Computed values

| crystal | space group | system | method | remark | calculated band gap [eV] | observed |
|---|---|---|---|---|---|---|
| NiW2 | Fm-3m, #225 | - | LAK | - | 0.00 | - |
| ScInAl2O6 | R3, #146 | - | HSE06 | - | 5.21 | - |
| LiPS3 | C2/m | +2% uniaxial strain along [010] | HSE06@PBE | - | 2.87 | - |
| rhombohedral elemental antimony | - | pressurized to 8 GPa | r2SCAN | - | 0.00 | Sb (amorphous) at ambient pressure: band gap 0.1 eV |
| ordered In0.5Ga0.5AlSe3 | Pm, #6 | +4.5% shear deformation between [001] and [010] | PBEsol | - | 0.79 | - |
| RuTiV2O8 | Imm2, #44 | keeping the HfTiV2O8 lattice | PW91 | - | 0.00 | - |
| CSiO4 | F-43m, #216 | - | PBE0@PBE | - | 8.34 | - |
| GeSi2N4 | Pm, #6 | - | PBE+D3(BJ) | - | 3.76 | - |
| MgNb2O6 | Cmmm | - | PBE | - | 2.29 | MgNb2O6 (Pbcn): optical gap 4.2 eV (single crystal, 15 K, optical absorption edge) |
| Sr3NbRu2O9 | Cmmm, #65 | biaxially strained by -2% in the (001) plane | revPBE | - | 0.00 | - |
| Zr2N2O | P1, #1 | uniaxial [001] strain of -4.5% | PBEsol | - | 1.71 | - |
| Ga3B5N6P2 | P3m1, #156 | - | rVV10 | doubtful: the gap is so narrow that the bands may be crossed or inverted | 0.14 | - |
| tetragonal calcium titanium trioxide | - | - | PBE | - | 2.36 | CaTiO3 (Pnma): band gap 3.62 eV |
| CsKSnCl6 | F-43m, #216 | - | GW (G0W0 from PBE) | - | 5.12 | - |
| BeZnO2 | P3m1, #156 | uniaxial [1-100] strain of -0.5% | GW (G0W0 from PBE) | - | 4.03 | - |
| ordered W0.75Mo0.25Se3 | P4, #75 | - | PBE0@PBE | - | 1.38 | - |